First-principles data

sodium lanthanum titanate (NaLaTi2O6) (Amm2, no. 38), ε_biax = +2.4% in the (010) plane; GGA-PBEsol; mean atomic volume 11.9 A^3/atom
BaCaZrSnO6 (F-43m); PET-OMAD-S (machine-learned potential); mean atomic volume 13.8 A^3/atom
NbWTe4 (P-6m2); rev-vdW-DF2; mean atomic volume 26.3 A^3/atom
Pb2CuWSe6 (I4/m, no. 87); GGA-PBEsol; mean atomic volume 23.1 A^3/atom
InGaSTe (Fmmm, no. 69), P = 4 GPa; GGA-PBEsol (remark: doubtful: the k-mesh, or the interpolation on it, may be too coarse); mean atomic volume 22.5 A^3/atom
LiBiHf2O6 (I-42m); MACE-MPA-0 (machine-learned potential); mean atomic volume 13.3 A^3/atom
CsBr2F (P4/mmm); DFT-LDA; mean atomic volume 29.9 A^3/atom
Mn2Fe3Ni7 (Fmmm, no. 69); PET-OMat-S (machine-learned potential); mean atomic volume 11.4 A^3/atom
sodium germanate (Na2GeO3) (Cmc21, no. 36), P = 20 GPa; DFT-LDA; mean atomic volume 9.4 A^3/atom [observed: Na2GeO3 (Cmc21) at ambient pressure: volume = 13.78 Å³/atom (diffraction)]
CaZn2As2 (P-3m1, no. 164); r²SCAN; mean atomic volume 20.9 A^3/atom [observed: volume = 21.03 Å³/atom (diffraction)]
Ge2V2Te5 (P-3m1); GGA-PBEsol; mean atomic volume 24.8 A^3/atom
beta-silver(I) telluride; DFT-LDA; mean atomic volume 21.5 A^3/atom [observed: volume = 22.58 Å³/atom (295 K, diffraction)]